DFT results

1. Pt$_3$PdCo$_{10}$V$_2$ (No. 25): r2SCAN meta-GGA volume 12 Å³ per atom
2. RbAsF$_6$ (No. 148): HSE06 hybrid DFT volume 16 Å³ per atom
3. Ti$_2$Lu$_2$O$_5$Se$_2$ (No. 156): r2SCAN meta-GGA volume 16 Å³ per atom
4. ordered Ti$_2$Ta$_{0.5}$Nb$_{2.5}$ (No. 123): GGA-PBE volume 18 Å³ per atom
5. Rh$_7$Sc$_4$Ge$_6$ (No. 229): GGA-PBE volume 16 Å³ per atom
6. Ni$_4$FeLa (No. 65): r2SCAN meta-GGA volume 14 Å³ per atom
7. NiBO$_3$ (No. 167): r²SCAN+rVV10 volume 8 Å³ per atom
8. Ta$_2$Hf$_3$Ca$_2$O$_{13}$ (No. 1): r2SCAN meta-GGA volume 12 Å³ per atom
9. GeSi$_2$O$_6$ (No. 5): r2SCAN meta-GGA volume 13 Å³ per atom
10. BaZnBiSb (I4/mmm): r2SCAN meta-GGA volume 31 Å³ per atom
11. Ru$_2$SiS$_4$ (No. 227): r2SCAN meta-GGA volume 17 Å³ per atom
12. ReZrSi (No. 189): r2SCAN meta-GGA volume 16 Å³ per atom
13. In(OH)$_2$F·H$_2$O (No. 2): r²SCAN+rVV10 volume 10 Å³ per atom
14. Fe$_2$O$_3$ (No. 160): r²SCAN+U volume 11 Å³ per atom; vs experimental value: Fe2O3 (R-3c): volume 10.09 Å³/atom (diffraction)
15. Ga$_3$PtRhLa (No. 187): GGA-PBE volume 19 Å³ per atom
16. IrOs (No. 187), treated as non-magnetic: r2SCAN meta-GGA volume 14 Å³ per atom